Simulation summary

Compound & Symmetry & lab value & Method & Calculated band gap [eV] \\
\hline
P$_2$NH$_3$I$_4$ & P1, triclinic & - & hybrid DFT (HSE06) & 1.88 \\
PbPoS$_3$ & Pnma, orthorhombic & - & hybrid DFT (HSE06) & 1.24 \\
Rb2MnVF6 & Fm-3m & - & r²SCAN+U & 2.70 \\
Sn$_2$Ge$_5$Te$_2$I$_{10}$ & P$\bar{3}$m1, trigonal & - & hybrid DFT (HSE06) & 0.72 \\
CsTlO$_2$ & R$\bar{3}$m, rhombohedral & - & hybrid DFT (HSE06) & 2.09 \\
Mg$_2$Cr(PO$_4$)$_2$ & P2$_1$/c, monoclinic & - & r²SCAN+U & 2.36 \\
PbCdOCl$_2$ & C2/m, monoclinic & - & hybrid DFT (HSE06) & 3.83 \\
SrCuCrS$_3$ & Cmcm, orthorhombic & - & hybrid DFT (HSE06) & 0.88 \\
InAlSb$_2$ & I$\bar{4}$2d, tetragonal & - & hybrid DFT (HSE06) & 1.33 \\
CsBeVO$_4$ & F$\bar{4}$3m, cubic & - & r²SCAN+rVV10 & 3.79 \\
Zn$_3$VSiN$_5$ & P1, triclinic & - & an optimally tuned hybrid with spin-orbit coupling & 2.96 \\
rock-salt CsCl & Fm$\bar{3}$m, cubic & CsCl (CsCl type, Pm-3m): band gap 8.3 eV (mostly low-temperature values) & DFT (PBE) & 4.84 \\
HgSO$_4$ & C2/c, monoclinic & HgSO4 (Pmn21): band gap 4.13 eV (298 K, UV-Vis-NIR transmittance) & r²SCANh & 3.50 \\
YTeI & Pmmn, orthorhombic & - & hybrid DFT (HSE06) & 2.04 \\
Li2OsO4 & I41md & - & DFT (r2SCAN) & 0.10 \\
defect chalcopyrite HgGa$_2$S$_4$ & I$\bar{4}$, tetragonal & band gap 2.84 eV & r²SCAN+rVV10 & 2.07 \\